Computed values

compound	symmetry	system	theory	remark	computed smallest direct gap [eV]	observed
hafnium disulphide (HfS2)	No. 205	-	HSE06	-	1.447	-
ordered Si0.5Ge0.5O2	No. 65	-	PBEsol	-	3.119	-
MgSiN2	P3m1	-	HSE06	-	2.737	MgSiN2 (Pna21): smallest direct gap 6.35 eV (film, optical transmittance)
InAl3O6	Cm	on the lattice of InGa3O6	RPBE	-	2.134	-
Sc2In2Al3N7	Cm	-1.5% biaxial strain in the (001) plane	PW91	doubtful: the cells may differ in a second way, such as a distortion that only some of them made, so their differences needn't come from the stated change	2.239	-
BaBeTe2	No. 166	-	GLLB-SC	-	2.040	-
CdSSe4	Pmn21	-	PBE0	-	2.075	-
ordered InSe0.75S0.25	No. 156	-	PBE	-	0.445	-